Simulation summary

With GGA-PBEsol, we obtain for Mg₃Zr₂TaZn₃Sn₃ in P1̄ (P1̄ ordered phase, 44% dissimilar pairs) a calculated band gap Eg of 0.00 eV.
With GGA-PBEsol, we obtain for Mg₂Y₃ in P4/mmm a calculated band gap Eg of 0.00 eV.
With HSE12s, we obtain for ZnCoTe₂ in P4̄m2 a calculated band gap Eg of 2.05 eV.
With HSE06, we obtain for B2 MnPd in Pm3̄m (biaxial ε∥ = -2.4%, (001) plane) (remark: not the ground state) a calculated band gap Eg of 0.00 eV. In the lab, unstrained MnPd (P4/mmm) shows a band gap of 0 eV (metallic, no gap).
With DD-r2SCANH, we obtain for Cs₄KCuO₂Se in P4/mmm a calculated band gap Eg of 3.15 eV.
With PBEsol+DMFT, we obtain for Tl2CrF6 in P-3m1 a calculated band gap Eg of 0.00 eV.
Calculations on Ba2TlNbO6 in R-3 (+1.6% uniaxial strain along [0001], other dimensions held) with TASK yield a calculated band gap Eg of 2.85 eV.
Calculations on RbHgTlCl₆ in P312 (in the CsHgTlCl₆ lattice) with HSE12s yield a calculated band gap Eg of 3.46 eV.
With MVS, we obtain for NbSe2 in P63/mmc a calculated band gap Eg of 0.00 eV. Experiment gives NbSe2 (P-6m2) a band gap of 0 eV (a metal, no gap).
With r2SCAN0, we obtain for SrTaCl₇ in P2₁/m a calculated band gap Eg of 4.39 eV.
Calculations on TiGeO₄ in I4̄m2 with HSE06 yield a calculated band gap Eg of 4.03 eV.
Calculations on 1T-VTe₂ ([0001] axis strained by +1%, remaining dimensions unchanged) with rev-vdW-DF2+SOC yield a calculated band gap Eg of 0.00 eV.